Computed values

## In2TeSe (P-6m2)
PET-OMat-S+D3(BJ) (machine-learned potential) results
ΔHf: -0.37 eV atom⁻¹

## C10H8ClP3 (P-1, No. 2)
r2SCAN+rVV10 results
remark: doubtful: it includes the strain energy of another functional's geometry
ΔHf: 0.07 eV atom⁻¹

## Ta2ZnC (R-3m)
PET-OMAD-S (machine-learned potential) results
ΔHf: -0.44 eV atom⁻¹

## intermetallic RuRh2In3 (I4/mmm, No. 139), I4/mmm order with 56% unlike pairs
PET-MAD-S 1.6 (machine-learned potential) results
ΔHf: -0.37 eV atom⁻¹

## Zr3S2Se2Te2 (P-3m1, No. 164), P-3m1 order with 17% unlike pairs
r2SCAN+D3(BJ) results
ΔHf: -1.49 eV atom⁻¹

## rhodium germanide Rh7Ge (Pmm2, No. 25)
MS1 results
remark: doubtful: it includes the strain energy of another functional's geometry
ΔHf: -0.10 eV atom⁻¹

## Mn4Fe5Si3 (Imm2)
SevenNet-0 (machine-learned potential) results
ΔHf: -0.31 eV atom⁻¹

## SnSr2O2S2 (C2/m, No. 12)
MACE-MPA-0 (machine-learned potential) results
ΔHf: -1.98 eV atom⁻¹

## β-cobalt tetraborate, spins ferromagnetic
r2SCAN results
ΔHf: -2.36 eV atom⁻¹

## indium gallium aluminum antimonide InGaAl5Sb7 (R3m, No. 160)
LDA results
remark: doubtful: it includes the strain energy of another functional's geometry
ΔHf: -0.12 eV atom⁻¹

## magnesium copper selenide Mg4CuSe5 (Immm, No. 71)
PBEsol results
ΔHf: -0.97 eV atom⁻¹

## intermetallic HgLi2AcBi2 (P-3m1, No. 164)
r2SCAN results
ΔHf: -0.68 eV atom⁻¹

## BiBa2Sb3S8 (Cm, No. 8)
PBEsol+D3 results
remark: doubtful: it includes the strain energy of another functional's geometry
ΔHf: -0.95 eV atom⁻¹

## TiNi2Pt (P4/mmm)
r2SCAN results
remark: doubtful: it includes the strain energy of another functional's geometry
ΔHf: -0.65 eV atom⁻¹

## Bi2Ba5OSe (P4/mmm, No. 123)
HSE06 results
ΔHf: -1.72 eV atom⁻¹

## intermetallic CaCu2Sn2 (P4/nmm, No. 129)
r2SCAN results
ΔHf: -0.31 eV atom⁻¹

## cerium copper rhodium boride Ce2CuRh5B2 (I4/mmm, No. 139)
optPBE-vdW results
remark: doubtful: it includes the strain energy of another functional's geometry
ΔHf: -0.58 eV atom⁻¹

## Ga5NSb4 (Imm2, No. 44)
PBEsol results
ΔHf: -0.03 eV atom⁻¹

## tin selenide Sn2Se (P63/mmc, No. 194)
optPBE-vdW results
ΔHf: -0.12 eV atom⁻¹

## Ag2BaGeSe4 (I-42m, No. 121)
mBEEF results
ΔHf: -0.80 eV atom⁻¹

## Al3Ga3P2Sb4 (Cm, No. 8)
PET-OMAD-S (machine-learned potential) results
ΔHf: -0.19 eV atom⁻¹

## VSi4C4Sn (Cm)
rMS-RPBEl results
remark: doubtful: it includes the strain energy of another functional's geometry
ΔHf: 0.22 eV atom⁻¹

## hafnium manganese carbide HfMnC (P-62m, No. 189)
LDA results
remark: doubtful: it includes the strain energy of another functional's geometry
ΔHf: -0.42 eV atom⁻¹

## Rb2AgCl (Cmcm)
PBEsol results
ΔHf: -0.90 eV atom⁻¹

## CoAuCu2In8 (I4/mmm)
MS-PBEl results
ΔHf: -0.08 eV atom⁻¹

## Ta2CoZn (P4/mmm)
HSE06 results
remark: doubtful: the reference from which the result counts may be unsound
ΔHf: 0.13 eV atom⁻¹

## intermetallic NbZn2Tl (P4/mmm, No. 123)
PET-MAD-S 1.6 (machine-learned potential) results
ΔHf: 0.04 eV atom⁻¹

## scandium phosphide (P63/mmc, No. 194), started as wurtzite
PET-OMAD-S (machine-learned potential) results
ΔHf: -1.27 eV atom⁻¹
measured: ScP (Fm-3m): formation enthalpy -343 kJ/mol (298 K, Knudsen effusion at 1767-2209 K)

## Zr3Ti2Si3 (Cmcm)
r2SCAN results
ΔHf: -0.80 eV atom⁻¹

## AlGa6N2As5 (Cm, No. 8)
PET-OMat-S (machine-learned potential) results
ΔHf: -0.24 eV atom⁻¹

## ordered Nb0.8Ta0.2C (I4/m, No. 87)
r2SCAN results
ΔHf: -0.70 eV atom⁻¹

## hafnium bismuth nitride Hf5Bi2N3 (R-3m, No. 166)
vdW-DF2 results
ΔHf: -0.78 eV atom⁻¹